How well do first-principles methods describe C4H6BF4LiO2 (P212121)?

Volume. In the lab it is 10.28 Å³/atom (110 K, diffraction). Calculations give 9.52 Å³/atom with r²SCAN+rVV10.